Task: estimate the GGA-PBEsol result for Nb5In (P4/mmm) (+2.4% biaxial strain in the (001) plane).
Answer: atomic volume 18.5 A^3/atom

Task: estimate the DFT-LDA result for RbCaSbBr6 (No. 149) (remark: doubtful: it relaxed to a cell whose proportions differ from the given one's by over 8%).
Answer: atomic volume 34.4 A^3/atom

Q: What does HSE give for SrCuGe (No. 194)?
A: The atomic volume is 23.9 A^3/atom.

Task: estimate the GGA-PBEsol result for NaKO (No. 160).
Answer: atomic volume 18.9 A^3/atom

Q: What does B3PW91 give for K2AgSb (Cmcm) (-2.25% uniaxial strain along [100])?
A: The atomic volume is 34.8 A^3/atom.
In experiments on unstrained K2AgSb (C2221), the volume is 33.97 Å³/atom (diffraction).

Task: estimate the HSE result for KHBr2 (R-3m) (-2.4% uniaxial strain along [1-100]).
Answer: atomic volume 37.1 A^3/atom

Task: estimate the DFT-LDA result for HfRh2Co (No. 123) (remark: doubtful: it relaxed to a cell whose proportions differ from the given one's by over 8%).
Answer: atomic volume 13.6 A^3/atom

Task: estimate the PET-MAD-S 1.6 (machine-learned potential) result for InGa2NSb2 (Cm).
Answer: atomic volume 23.2 A^3/atom

Task: estimate the GGA-PBEsol result for HfTaB4 (No. 191).
Answer: atomic volume 9.3 A^3/atom

Task: estimate the r2SCAN+SOC result for TaVIn (Imma).
Answer: atomic volume 17.3 A^3/atom

Task: estimate the DFT-LDA result for D022 TiAl3 (No. 139).
Answer: atomic volume 15.1 A^3/atom

Task: estimate the MACE-MPA-0 (machine-learned potential) result for Hf4RhAg (No. 123).
Answer: atomic volume 19.7 A^3/atom

Q: What does GGA-PBEsol give for ScInS3 (No. 161)?
A: The atomic volume is 21.3 A^3/atom.

Q: What does SOGGA give for chalcopyrite CuInS2 (No. 122) (+3% (001) biaxial strain)?
A: The atomic volume is 20.9 A^3/atom.
When unstrained CuInS2 (I-42d) is measured, the volume is 21.20 Å³/atom (diffraction).

Task: estimate the BEEF-vdW result for ordered Sn0.125Si0.875 (No. 160).
Answer: atomic volume 22.1 A^3/atom

Task: estimate the HSE result for TiNb4AlC2 (No. 187).
Answer: atomic volume 14.7 A^3/atom

Q: What does GGA-PBEsol give for Nb4PdAg (No. 65)?
A: The atomic volume is 16.7 A^3/atom.

Task: estimate the HSE result for Ni3Ge (No. 194).
Answer: atomic volume 11.0 A^3/atom

Q: What does WC give for damiaoite (PtIn2) (+2.25% [110] uniaxial strain)?
A: The atomic volume is 22.1 A^3/atom.
As measured, unstrained PtIn2 (Fm-3m) has a volume of 21.48 Å³/atom (diffraction).

Q: What does r²SCAN give for SrAl (No. 139)?
A: The atomic volume is 30.5 A^3/atom.

Task: estimate the r2SCAN+D3(BJ) result for TiZrSnS6 (No. 8).
Answer: atomic volume 21.9 A^3/atom

Task: estimate the HSE12s result for Ti6ZnSn2 (No. 189).
Answer: atomic volume 17.8 A^3/atom

Q: What does r²SCAN give for In4SnSb (No. 123)?
A: The atomic volume is 27.0 A^3/atom.

Task: estimate the PBEsol+D3(BJ) result for BiNO2F6 (No. 65) (remark: doubtful: it relaxed to a cell whose proportions differ from the given one's by over 8%).
Answer: atomic volume 13.6 A^3/atom

Task: estimate the GGA-PBEsol result for LuScCu4O8 (No. 82).
Answer: atomic volume 10.1 A^3/atom

Q: What does PET-OMat-S (machine-learned potential) give for Ga2B4As3Sb3 (No. 156) (-1% (0001) biaxial strain)?
A: The atomic volume is 19.0 A^3/atom.

Q: What does HSE give for ZrAl2 (P6/mmm)?
A: The atomic volume is 17.9 A^3/atom.

Task: estimate the PET-MAD-S 1.6 (machine-learned potential) result for ordered ZnSe0.5Te0.5 (No. 156).
Answer: atomic volume 25.6 A^3/atom

Q: What does TM give for BaBe2PAs (No. 107)?
A: The atomic volume is 18.4 A^3/atom.

Task: estimate the rVV10 result for ZrSnS4 (No. 10).
Answer: atomic volume 23.5 A^3/atom

Q: What does LAK give for SrCaMgAsSb (No. 36)?
A: The atomic volume is 30.3 A^3/atom.

Task: estimate the GGA-PBEsol result for CoNb (No. 123).
Answer: atomic volume 13.6 A^3/atom